PBE0-1/3 predicts that Rb2NaLiTe2 (rubidium sodium lithium telluride) [No. 115] has a computed largest eigenvalue gap in the neighborhood of the Fermi level of 4.045 eV and a computed E_gap (HOMO-LUMO) of 4.045 eV.
r²SCAN gives Mg2Cd5Se2Te5 [No. 8] a computed largest eigenvalue gap in the neighborhood of the Fermi level of 0.921 eV and a computed E_gap (HOMO-LUMO) of 0.921 eV.
HSE gives Te substituting for P (site 10 of 10) in SrSi7P10 [P1] (10% Te) a computed largest eigenvalue gap in the neighborhood of the Fermi level of 0.865 eV and a computed E_gap (HOMO-LUMO) of 0.000 eV.
DD-RSH-CAM predicts that Pt replacing Si (Pt_Si) in chalcopyrite MgSiAs2 [No. 122] (1 of 16 replaced) (remark: doubtful) has a computed largest eigenvalue gap in the neighborhood of the Fermi level of 0.722 eV and a computed E_gap (HOMO-LUMO) of 0.722 eV. Experimentally, undoped MgSiAs2 (I-42d) has a band gap of 1.83 eV.
r2SCAN50 gives Ga replacing Zn (Ga_Zn) in ZnInPS [No. 160] (1 of 7 replaced) (remark: doubtful) a computed largest eigenvalue gap in the neighborhood of the Fermi level of 2.499 eV.
HSE gives B3P2As [Pmm2] a computed largest eigenvalue gap in the neighborhood of the Fermi level of 1.816 eV and a computed E_gap (HOMO-LUMO) of 1.816 eV.
DD-RSH-CAM predicts that Mg replacing Li (Mg_Li) in LiNb3O8 (lithium niobium oxide) [No. 8] (1 of 4 replaced) has a computed largest eigenvalue gap in the neighborhood of the Fermi level of 3.738 eV and a computed E_gap (HOMO-LUMO) of 0.000 eV. In the lab, undoped LiNb3O8 (P21/c) shows a band gap of 3.89 eV (powder, optical absorption edge).
PBEsol+D3 gives ZnAl2O4 spinel [No. 227] a computed largest eigenvalue gap in the neighborhood of the Fermi level of 4.134 eV and a computed E_gap (HOMO-LUMO) of 4.134 eV.
HSE predicts that Bi replacing Sn (Bi_Sn) in α-SnSe [No. 62] (1 of 16 replaced) has a computed largest eigenvalue gap in the neighborhood of the Fermi level of 0.748 eV and a computed E_gap (HOMO-LUMO) of 0.000 eV. When undoped SnSe (orthorhombic, Pnma) is measured, the band gap is 0.9 eV.
HSE predicts that P replacing O (P_O) (site 7 of 8) in AgNb3O8 (silver niobium oxide) [No. 8] (1 of 24 replaced) (remark: doubtful) has a computed largest eigenvalue gap in the neighborhood of the Fermi level of 1.158 eV.
r²SCAN predicts that Tl substituting for Cd in CdP2 [Pna21] (1 in 8) has a computed largest eigenvalue gap in the neighborhood of the Fermi level of 1.018 eV and a computed E_gap (HOMO-LUMO) of 0.000 eV. In experiments on undoped CdP2 (P43212), the band gap is 2.06 eV (single crystal, 300 K).
HSE predicts that a neutral O vacancy (Vac_O) (next to 4 Mg and 2 V) in Mg3VO4 (magnesium vanadium oxide) [No. 13] (32-atom supercell) has a computed largest eigenvalue gap in the neighborhood of the Fermi level of 3.389 eV, a computed E_gap (HOMO-LUMO) of 3.389 eV, a net spin magnetisation per cell of 0.000 μ_B and a largest on-site spin moment of 2.586 μ_B.
mBEEF gives Cu substituting for V in Sr3V2O8 [R-3m] (1 in 4) (remark: doubtful: the cell's symmetry or starting geometry may have kept it from a lower structure) a computed largest eigenvalue gap in the neighborhood of the Fermi level of 2.465 eV and a computed E_gap (HOMO-LUMO) of 0.000 eV. Experiment gives undoped Sr3V2O8 (R-3m) an optical gap of 3.75 eV (powder, diffuse reflectance edge).
DD-RSH-CAM predicts that AlVO4 (aluminum vanadium oxide) [No. 30] has a computed largest eigenvalue gap in the neighborhood of the Fermi level of 4.428 eV and a computed E_gap (HOMO-LUMO) of 4.428 eV.
rVV10 predicts that a neutral O vacancy (Vac_O) in RbVOBr4 [No. 5] (28-atom supercell) (remark: doubtful) has a computed largest eigenvalue gap in the neighborhood of the Fermi level of 0.550 eV.
DFT-LDA gives a neutral Cd vacancy in CsCuCdSe2 [C2/m] (30-atom cell) a computed largest eigenvalue gap in the neighborhood of the Fermi level of 0.871 eV and a computed E_gap (HOMO-LUMO) of 0.871 eV.
N12 predicts that Te replacing Sb (Te_Sb) in Ga2Al2P3Sb [No. 38] (1 of 4 replaced) has a computed largest eigenvalue gap in the neighborhood of the Fermi level of 0.439 eV and a computed E_gap (HOMO-LUMO) of 0.000 eV.
HSE predicts that InGa5Al2As8 (indium gallium aluminum arsenide) [No. 160] has a computed largest eigenvalue gap in the neighborhood of the Fermi level of 1.024 eV and a computed E_gap (HOMO-LUMO) of 1.024 eV.
HSE gives a neutral Cd vacancy (site 3 of 7) in Cd7SSe2Te4 [Cm] (28-atom cell) (remark: doubtful: the run may have ended in a false, metastable or unconverged electronic or spin state) a computed largest eigenvalue gap in the neighborhood of the Fermi level of 1.297 eV and a computed E_gap (HOMO-LUMO) of 0.000 eV.
HSE predicts that Si replacing Ga (Si_Ga) (site 1 of 2) in Ga3AlAs4 (gallium aluminum arsenide) [No. 115] (with 8.33% silicon) (remark: doubtful: differences from other cells or methods may come from unequal k-meshes, smearings or other settings) has a computed largest eigenvalue gap in the neighborhood of the Fermi level of 1.422 eV. Experimentally, Ga0.75Al0.25As (alloy, F-43m) has a band gap of 1.81 eV (film, 300 K, direct, reflectivity).
B3LYP gives HP2-SiS2 [P21/c] a computed largest eigenvalue gap in the neighborhood of the Fermi level of 4.382 eV and a computed E_gap (HOMO-LUMO) of 4.382 eV.
r2SCAN+rVV10 predicts that neutral interstitial Cu (Cu_i) in Rb2CdNiF6 (rubidium cadmium nickel fluoride) [No. 225] (30-atom supercell) (remark: not the ground state) has a computed largest eigenvalue gap in the neighborhood of the Fermi level of 1.140 eV and a computed E_gap (HOMO-LUMO) of 0.287 eV.
HSE predicts that a neutral Pd vacancy (V_Pd) in half-Heusler TiPdGe (48-atom supercell) has a computed largest eigenvalue gap in the neighborhood of the Fermi level of 0.499 eV and a computed E_gap (HOMO-LUMO) of 0.499 eV.
DD-r2SCANH predicts that W replacing In (W_In) in orthorhombic InS [No. 58] (1 of 16 replaced) (remark: doubtful) has a computed largest eigenvalue gap in the neighborhood of the Fermi level of 0.440 eV and a computed E_gap (HOMO-LUMO) of 0.440 eV. Measurements on undoped InS (orthorhombic, Pnnm) find a band gap of 2.11 eV (single crystal, 10 K, optical absorption).
HSE gives Te substituting for S (next to 1 Ba and 5 Sr) in BaSr3S4 [Cmmm] (1 in 16) a computed largest eigenvalue gap in the neighborhood of the Fermi level of 3.123 eV and a computed E_gap (HOMO-LUMO) of 3.123 eV.
GW (G₀W₀@PBEsol) gives CN [No. 58] a computed largest eigenvalue gap in the neighborhood of the Fermi level of 5.552 eV and a computed E_gap (HOMO-LUMO) of 5.552 eV.
HSE gives a neutral O vacancy (V_O) (site 9 of 12) in BaPdI4O12 [No. 1] (36-atom supercell) a computed largest eigenvalue gap in the neighborhood of the Fermi level of 2.964 eV and a computed E_gap (HOMO-LUMO) of 2.964 eV. Measurements on undoped BaPdI4O12 (P1) find a band gap of 1.97 eV (UV-vis diffuse reflectance).
GGA-PBEsol gives V substituting for Nb in Nb2Co2GaSb [I-42d] (1 in 8) (remark: doubtful: it relaxed to a cell whose proportions differ from the given one's by over 8%) a computed largest eigenvalue gap in the neighborhood of the Fermi level of 0.614 eV and a computed E_gap (HOMO-LUMO) of 0.614 eV.
AK13 gives Rh replacing W (Rh_W) in scheelite-type CaWO4 (with 12.5% rhodium) a computed largest eigenvalue gap in the neighborhood of the Fermi level of 1.163 eV and a computed E_gap (HOMO-LUMO) of 0.475 eV.
DD-RSH-CAM predicts that a neutral Si vacancy (3-fold site) in Si5C3 [I-42m] (40-atom cell) (remark: doubtful: a label or description may not fit the structure that was computed) has a computed largest eigenvalue gap in the neighborhood of the Fermi level of 0.683 eV and a computed E_gap (HOMO-LUMO) of 0.410 eV.
revPBE0 predicts that Mn replacing Zn (Mn_Zn) (site 1 of 2) in Cd2Zn3O5 (cadmium zinc oxide) [No. 166] (1 of 12 replaced) (remark: doubtful: the result may have an error that comes from the set-up or the analysis) has a computed largest eigenvalue gap in the neighborhood of the Fermi level of 0.990 eV and a computed E_gap (HOMO-LUMO) of 0.990 eV. In the lab, Cd0.4Zn0.6O (alloy, wurtzite, P63mc) shows an optical gap of 2.95 eV (direct, electrodeposited polycrystalline film, optical transmission).
HISS gives a neutral S interstitial in MnGa2S2Se2 [P1] (35-atom cell) a computed largest eigenvalue gap in the neighborhood of the Fermi level of 2.884 eV, a computed E_gap (HOMO-LUMO) of 2.884 eV, a net spin magnetisation per cell of 25 μ_B and a largest on-site spin moment of 4.567 μ_B.